First-principles data

Task: estimate the SevenNet-l3i5 (machine-learned potential) result for the Ir-Ni-Cu-Ga compound IrNiCu$_4$Ga$_4$ (space group P4mm) (ε_[001] = -2.25%, uniaxial).
Answer: average volume per atom 13 Å3/atom

Q: What does PBE+D3(BJ) give for the indium gallium arsenide InGa$_5$As$_6$ (space group P3m1) (ε_[0001] = -2%, uniaxial)?
A: The average volume per atom is 24 Å3/atom.

Task: estimate the DFT-LDA result for the vanadium tin sulfide VSnS$_4$ (space group P$\bar{3}$m1) (ε_[1$\bar{1}$00] = +2%, uniaxial).
Answer: average volume per atom 19 Å3/atom

Task: estimate the CHGNet 0.3.0 (machine-learned potential) result for the Ag-Ni compound AgNi (space group P4/mmm) (ε_[001] = +2.4%, uniaxial).
Answer: average volume per atom 15 Å3/atom

Task: estimate the DFT-LDA result for ordered InP$_{0.5}$As$_{0.5}$ (space group P$\bar{4}$m2).
Answer: average volume per atom 26 Å3/atom

Q: What does DFT (PBE) give for the yttrium scandium nitride YSc$_2$N$_3$ (space group C2/m) ((001)-plane biaxial strain: +1.5%)?
A: The average volume per atom is 13 Å3/atom.

Q: What does DFT (PBE) give for the tantalum hafnium nitride TaHfN (space group P4/nmm)?
A: The average volume per atom is 15 Å3/atom.

Q: What does DFT-LDA give for AgInCl4 (space group C2/m)?
A: The average volume per atom is 23 Å3/atom.

In experiments on unstrained Ru (P63/mmc), the volume is 13.57 Å³/atom (diffraction).
Q: What does DFT (PBE) give for ruthenium metal ((10$\bar{1}$0)-plane biaxial strain: -2.4%)?
A: The average volume per atom is 13 Å3/atom.

Task: estimate the MACE-MPA-0 (machine-learned potential) result for the lead thallium niobium oxide Pb$_2$TlNbO$_6$ (space group Amm2).
Answer: average volume per atom 17 Å3/atom

Task: estimate the PBE+D3(BJ) result for NbSTe (space group P$\bar{3}$m1).
Answer: average volume per atom 22 Å3/atom

Task: estimate the DFT-LDA result for BaAlSiH (space group P3m1) ((0001)-plane biaxial strain: -0.5%).
Answer: average volume per atom 20 Å3/atom

Experiment gives CdTe (F-43m) a volume of 34.01 Å³/atom (diffraction).
Task: estimate the PET-MAD-S 1.6 (machine-learned potential) result for cadmium(II) telluride.
Answer: average volume per atom 35 Å3/atom

Q: What does MACE-MPA-0 (machine-learned potential) give for ordered Si$_{0.5}$Ge$_{0.5}$ (space group Ama2)?
A: The average volume per atom is 22 Å3/atom.

Task: estimate the DFT (PBE) result for the tantalum silicide TaSi (space group Cmmm).
Answer: average volume per atom 16 Å3/atom

Experimentally, unstrained Te (P3121) has a volume of 33.94 Å³/atom (diffraction).
Q: What does MACE-MPA-0 (machine-learned potential) give for tellurium (space group Pm$\bar{3}$m) ((110)-plane biaxial strain: -1.5%)?
A: The average volume per atom is 32 Å3/atom.

Q: What does r2SCAN meta-GGA give for the indium sodium selenide InNa$_3$Se$_2$ (space group Pmmm) (external pressure of 1 GPa) (remark: doubtful: the k-mesh, or the interpolation on it, may be too coarse)?
A: The average volume per atom is 30 Å3/atom.

When ZrGeO4 (I41/a) at ambient pressure is measured, the volume is 10.41 Å³/atom (diffraction).
Q: What does r2SCAN meta-GGA give for zirconium orthogermanate (space group P2$_1$/m) (external pressure of 6 GPa)?
A: The average volume per atom is 11 Å3/atom.

In experiments on HgSe (F-43m), the volume is 28.07 Å³/atom (diffraction).
Q: What does r2SCAN meta-GGA give for zinc-blende HgSe (space group F-43m)?
A: The average volume per atom is 30 Å3/atom.

Task: estimate the DFT (PBE) result for the scandium titanium nitride Sc$_3$TiN$_4$ (space group Pm$\bar{3}$m) ((110)-plane biaxial strain: -1.5%).
Answer: average volume per atom 11 Å3/atom

Q: What does r2SCAN meta-GGA give for the lanthanum lead hafnium oxide La$_2$PbHfO$_6$ (space group R$\bar{3}$) (external pressure of 3 GPa)?
A: The average volume per atom is 16 Å3/atom.

Q: What does PET-MAD-S 1.6+D3(BJ) (machine-learned potential) give for BiSbSe3 (space group Cm)?
A: The average volume per atom is 28 Å3/atom.

Q: What does r2SCAN meta-GGA give for the yttrium indium nitride YIn$_3$N$_4$ (space group Pm$\bar{3}$m)?
A: The average volume per atom is 13 Å3/atom.

Q: What does PET-OMat-S (machine-learned potential) give for TaGe$_2$Sb (space group R3m) (remark: doubtful: it relaxed to a cell whose proportions differ from the given one's by over 8%)?
A: The average volume per atom is 21 Å3/atom.